First-principles data

DFT (PBEsol) gives AgAuCl2 (R-3m) an average volume per atom of 20.2 Å³ per atom.
In the lab, NbAs (I41md) shows a volume of 17.39 Å³/atom (diffraction). r2SCAN meta-GGA gives NbAs (niobium arsenide) (I41md) an average volume per atom of 17.6 Å³ per atom.
PET-OMat-S (machine-learned potential) gives FeB-type titanium monosilicide (-2.25% biaxial strain parallel to (001)) an average volume per atom of 14.5 Å³ per atom.
SevenNet-0 (machine-learned potential) predicts that Ba2ScNbO6 (P4/mmm) (ε_[110] = +0.5%, uniaxial) has an average volume per atom of 14.6 Å³ per atom.
PET-MAD-S 1.6 (machine-learned potential) predicts that AuGaPAs (R3m) has an average volume per atom of 22.0 Å³ per atom.
PBE+D3(BJ) predicts that InSbSeTe2 (R3m) has an average volume per atom of 29.0 Å³ per atom.
Tersoff (force field) predicts that ordered Si0.5Ge0.5 (P63/mmc) (ε_[11-20] = -2.4%, uniaxial) has an average volume per atom of 21.0 Å³ per atom.
GFN1-xTB (tight binding) predicts that In3Ga3As5Sb (Cm) has an average volume per atom of 25.7 Å³ per atom.
DFT-LDA predicts that SnGe3O8 (C2/m) (+1% uniaxial strain along [001]) has an average volume per atom of 9.9 Å³ per atom.
rev-vdW-DF2 predicts that HfZrTiN3 (Imm2) has an average volume per atom of 11.2 Å³ per atom.
DFT-LDA predicts that SnSi2 (P3m1) has an average volume per atom of 24.0 Å³ per atom.
DFT-LDA predicts that CdI2-type magnesium bromide (+0.5% biaxial strain parallel to (0001)) has an average volume per atom of 25.2 Å³ per atom.
DFT (PBEsol) gives Co2FeAl (P4/mmm) an average volume per atom of 11.2 Å³ per atom.
PET-OMat-S (machine-learned potential) predicts that rock salt aluminum phosphide has an average volume per atom of 16.2 Å³ per atom.
WC predicts that PtNiGe2 (Pmn21) (-1% biaxial strain parallel to (001)) has an average volume per atom of 14.9 Å³ per atom.
MACE-MPA-0+D3(BJ) (machine-learned potential) predicts that ilmenite-type MnNiO3 (-1.6% biaxial strain parallel to (11-20)) has an average volume per atom of 9.7 Å³ per atom.
DFT (PBEsol) gives MgZnO2 (R-3m) (-2.25% uniaxial strain along [0001]) an average volume per atom of 9.4 Å³ per atom.
In experiments on unstrained CdS (P63mc), the volume is 25.12 Å³/atom (diffraction). DFT (PBE) gives wurtzite cadmium sulfide (-0.75% biaxial strain parallel to (0001)) an average volume per atom of 25.9 Å³ per atom.
MACE-MPA-0 (machine-learned potential) gives Nb3WO8 (P2/m) an average volume per atom of 12.4 Å³ per atom.
optB86b-vdW predicts that Ti3TaSi8 (C222) has an average volume per atom of 14.2 Å³ per atom.
DFT (PBEsol) gives InNbO2S2 (P21) (-1.6% biaxial strain parallel to (001)) an average volume per atom of 15.4 Å³ per atom.
PET-MAD-S 1.6 (machine-learned potential) predicts that K2BiNbO6 (P4/mmm) (pressurized to 10 GPa) has an average volume per atom of 12.9 Å³ per atom.
MACE-MPA-0 (machine-learned potential) predicts that TiRuO4 (Pmn21) (ε_[001] = -2.25%, uniaxial) has an average volume per atom of 10.8 Å³ per atom.
r2SCAN meta-GGA gives ScCuSTe (Pmm2) (ε_[001] = -1%, uniaxial) an average volume per atom of 21.6 Å³ per atom.